Measurements on HfRh (Pm-3m) find a volume of 16.80 Å³/atom (diffraction). With DFT (PBEsol), we obtain for HfRh (Cmcm) a mean atomic volume of 17.2 A^3/atom.
Calculations on tetragonal Ta$_{4}$MoW$_{5}$ (P4/mmm, tetragonal) with WC yield a mean atomic volume of 16.4 A^3/atom.
With PBE0+SOC, we obtain for trigonal Mg$_{2}$PbS$_{3}$ (P$\bar{3}$m1, trigonal) a mean atomic volume of 20.4 A^3/atom.
With DFT (PBEsol), we obtain for ScMo5 (C2/m) (at 12 GPa) a mean atomic volume of 15.1 A^3/atom.